DFT results

Calculations on a neutral vacancy on the Cu sublattice (VCu) in Ba2NiCuP2 (space group P-6m2, no. 187) (Cu-rich growth conditions) with DFT (r2SCAN) yield a defect formation energy of 0.8 eV.

Calculations on a (0001) slab of CaZnGe (space group P-6m2, no. 187) (half a plane of Ca termination above ZnGe) with DFT (r2SCAN) yield a work function of 1.6 eV.

With DFT (r2SCAN), we obtain for a (010) slab of BaFeN2 (space group Cmce, no. 64) (Fe termination above 2 N) a work function of 3.9 eV.

With DD-RSH-CAM, we obtain for a vacancy on the Te sublattice (VTe) in yttrium oxytelluride (space group I4/mmm, no. 139) (remark: further charges may be stable) a transition level above valence band (+2/+1) of 1.74 eV, a transition level below conduction band (+2/+1) of 0.19 eV, a transition level above valence band (+1/0) of 1.88 eV and a transition level below conduction band (+1/0) of 0.05 eV.

With DFT (r2SCAN), we obtain for La3NbO7 (space group Pnma, no. 62) a volume of 15 Å³ per atom. As measured, it has a volume of 14.94 Å³/atom (diffraction).

With DFT (r2SCAN), we obtain for a (010) slab of Sm-123 (SmBCO) (Ba2SmO3 termination above Cu3O4) a work function of 2.2 eV.

With DFT (r2SCAN), we obtain for a (010) slab of DyCd3 (space group Cmcm, no. 63) (2 Cd termination above Dy) an outer atoms move out from slab middle (Cd) of -0.09 Å.

Calculations on CuNb2Te4 (space group P3m1, no. 156) with r2SCAN+rVV10 yield a layer net moment of 0.58 μB per formula unit, a layer thickness between outermost nuclei of 10.89 Å, a layer strain when freed of 0.0 %, a layer spacing in the crystal of 14.21 Å and a shortest contact between layers of 3.99 Å.

Calculations on a (011) slab of C10H14CdN4O4 (space group P-1, no. 2) (H termination above H (out of NH2), C, C (out of CN), C, H, N (out of CN), NH (out of NH2), H and C) with r2SCAN+rVV10 yield a tensile surface stress averaged over directions of 0.1 N/m.

With r2SCAN+rVV10, we obtain for a (10-10) slab of La2Al2I (space group P63/mmc, no. 194) (half a plane of La termination above Al2I) a tensile surface stress averaged over directions of 0.4 N/m.

Calculations on Si vacancy in Nb2SiTe4 (space group P21/c) with r2SCAN+rVV10 with HSE06 band edges (remark: further charges may be stable) yield a transition level above valence band (-1/-2) of 0.36 eV and a transition level below conduction band (-1/-2) of 0.01 eV.

Calculations on the (101) surface of ZrCuSiAs-type LaMnAsO (space group P4/nmm) (ending in La over MnO) with DFT (r2SCAN) yield a tensile surface stress averaged over directions of 0.3 N/m.

With hybrid DFT (HSE06), we obtain for N vacancy in La3BO3N2 (space group Pnma) (site 4c at 0.24 0.25 0.3) (remark: further charges may be stable) a transition level above valence band (+3/+2) of 1.39 eV, a transition level below conduction band (+3/+2) of 0.76 eV, a transition level above valence band (+2/+1) of 1.43 eV and a transition level below conduction band (+2/+1) of 0.72 eV.

With hybrid DFT (HSE06), we obtain for a (101) slab of LiMgAsO4 (space group Pnma, no. 62) (half a plane of Li termination above 2 O, from the bulk band edges) an ionization potential of 7.4 eV.

Calculations on a (100) slab of La5CuTi2O7S5 (space group Pnma, no. 62) (S termination above O) with DFT (r2SCAN) yield a surface energy of 0.9 J/m².

Calculations on a vacancy on the Zn sublattice (VZn) in CdZn3Se4 (space group P-43m, no. 215) with r2SCAN with HSE06 band edges yield a transition level above valence band (-1/-2) of 0.94 eV and a transition level below conduction band (-1/-2) of 1.15 eV.

Calculations on O vacancy in M-YTaO4 (space group C2/c) (site 8f at 0.24 0.47 0.21) with r2SCAN with HSE06 band edges yield a unpaired electrons (charge +2) of 0.00, a unpaired electrons (charge +1) of 1, a unpaired electrons (charge 0) of 0.00, a unpaired electrons (charge -1) of 1 and a unpaired electrons (charge -2) of 0.00.

With r2SCAN+U, we obtain for the (01-1) surface of Y2V2O7 (space group P-1) (ending in O over 2 V, from the bulk band edges) an electron affinity of 4.7 eV.

Calculations on the (100) surface of Zr2TiInN (space group P4/mmm) (ending in ZrIn over ZrTiN and, on the other side, ending in ZrTiN over ZrIn) with DFT (r2SCAN) yield a mean surface energy of 1.66 J/m² and a mean tensile surface stress averaged over directions of 2.6 N/m.

Calculations on a (010) slab of beta-silver metavanadate (space group Cm, no. 8) (AgVO3 termination above AgVO3) with DFT (r2SCAN) yield a filled surface states above valence top of 0.10 eV and a tensile surface stress averaged over directions of 0.2 N/m.

Calculations on a neutral vacancy on the Ir sublattice (VIr) in LaIrSi3 (space group I4mm, no. 107) (Ir-rich growth conditions) with DFT (r2SCAN) yield a defect formation energy of 4.1 eV.

With DFT (r2SCAN), we obtain for the (001) surface of HfNi2Si2 (space group I4/mmm) (ending in Hf over Si) a work function of 3.0 eV.

With DFT (r2SCAN), we obtain for the (10-11) surface of LaGaTeO6 (space group P-31c) (ending in half a plane of La over O, from the bulk band edges) an electron affinity of 2.5 eV.

With r2SCAN with HSE06 band edges, we obtain for interstitial La in La3GaO6 (space group Cmc21) an emission width at 300 K (electron capture at charge +2) of 0.63 eV.

Calculations on a (110) slab of Cu2ZnSiSe2S2 (space group C2, no. 5) (half a plane of Zn termination above Se, from the bulk band edges) with hybrid DFT (HSE06) yield an electron affinity of 3.5 eV.

With DFT (r2SCAN), we obtain for Yb2Cr2C3 (space group C2/m) a nearest neighbours (Cr–C) of 1.85 Å and a nearest neighbours (Yb–C) of 2.45 Å.

Calculations on a dilute Mo solute in D024 TiPd3 (space group P63/mmc) with DFT (r2SCAN) (remark: it replaces Ti) yield a heat of solution at saturation of 0.76 eV, a change of volume of 1.3 Å³ per solute atom and a solute moment of 1.2 μB.

Calculations on a (100) slab of Sr21In8Pb7 (space group Fm-3m, no. 225) (Pb termination above 4 In) with DFT (r2SCAN) yield an outer atoms move out from slab middle (Pb) of -0.30 Å.

Calculations on F on O's site next to N on O's site in HfSiO4 (space group I41/amd) with PBE0 (remark: the host may rearrange around F_O–N_O(-2); the host may rearrange around F_O(-1)) yield a binding energy (positive if they attract) (F_O(-1) + N_O(-1) → F_O–N_O(-2)) of -0.19 eV.

With DFT (r2SCAN), we obtain for a (101) slab of UFe2Si2 (space group I4/mmm, no. 139) (U termination above Fe) a work function of 2.5 eV.

With r2SCAN with HSE06 band edges, we obtain for As on S's site in Na3AsS3 (space group P213) a transition level above valence band (+3/+2) of 0.05 eV, a transition level below conduction band (+3/+2) of 3.38 eV, a transition level above valence band (+2/+1) of 0.46 eV, a transition level below conduction band (+2/+1) of 2.98 eV, a transition level above valence band (+1/0) of 1.32 eV and a transition level below conduction band (+1/0) of 2.12 eV.

Calculations on a randomly substituted solid solution of YSi0.5Co0.5 (space group Cmcm, no. 63) with DFT (r2SCAN) yield an energy of formation of -0.5 eV per atom.